rVV10 predicts that Ag1 I4 K2 Tl1 (space group P2/m) has an E_form of -1.18 eV per atom.
DFT-HSE06 predicts that chalcopyrite CuAlS2 (space group I-42d) has a cell volume per atom of 18.5 Å3/atom. Experimentally, it has a volume of 18.57 Å³/atom (diffraction).
DFT-PBEsol predicts that HfZrNi4B4 (space group Cmmm) (+1.2% shear strain between [001] and [010]) has a lowest zone-center optical phonon frequency (negative if imaginary) of 147.0 cm^-1.
DD-PBE0 predicts that Al2 Ga1 Sb3 (space group I-4m2) has a calculated bandgap energy of 1.00 eV.
DFT-PBEsol gives C1 Hf1 Ni1 (space group P-62m) (remark: doubtful: the average over energy may be far from the value at the Fermi level itself, and can even change the other way) a mean density of states in a window of roughly ±0.2 eV centred on EF of 0.325 states/eV per atom.
DFT-HSE06 gives Hf2 Mo1 Si2 Zr1 (space group Fmm2) an E_form of -0.65 eV per atom.
DFT (LDA) predicts that Ga1 Nb1 O4 (space group P2_12_12) has a cell volume per atom of 10.6 Å3/atom. Experimentally, Ga1 Nb1 O4 (C2) has a volume of 12.59 Å³/atom (diffraction).
DFT-r2SCAN gives As1 B2 Sb1 (space group P-4m2) (shear strain of +4.5% between the [100] and [001] directions) an average nearest-neighbor distance ⟨dNN⟩ of 2.127 Å, a shortest As–neighbor distance in the first coordination shell of 2.089 Å and a maximum first-shell bond length around arsenic of 2.152 Å.
DFT-PBEsol predicts that Al1 Ba1 Mg1 Sn2 (space group I-4m2) has a mean density of states in a window of roughly ±0.2 eV centred on EF of 0.398 states/eV per atom.
DFT-PBEsol gives Eu1 I1 O4 Sb2 (space group P4/mmm) (remark: without LO-TO splitting) a highest optical phonon frequency at Γ of 454 cm^-1.
DFT-r2SCAN gives Ba2AuAlO4 (space group P4/mmm) a median energy of optical transitions of 7.855 eV.
TASK predicts that Al2 Ba2 O5 (space group C2/m) has a calculated smallest direct gap of 5.912 eV.
DFT-r2SCAN predicts that Ru3 Sc2 Si3 Ta1 (space group Amm2) has a calculated bandgap energy of 0.00 eV.
TM gives WC-type OsB a cell volume per atom of 10.2 Å3/atom.
DFT-HSE06 predicts that Ba1 Ga2 Pt2 Sn4 Sr1 (space group Amm2) has an E_form of -0.74 eV per atom.
mBJ predicts that BaTe (space group Pm-3m) (-1% biaxial strain in the (001) plane) has a calculated smallest direct gap of 1.750 eV.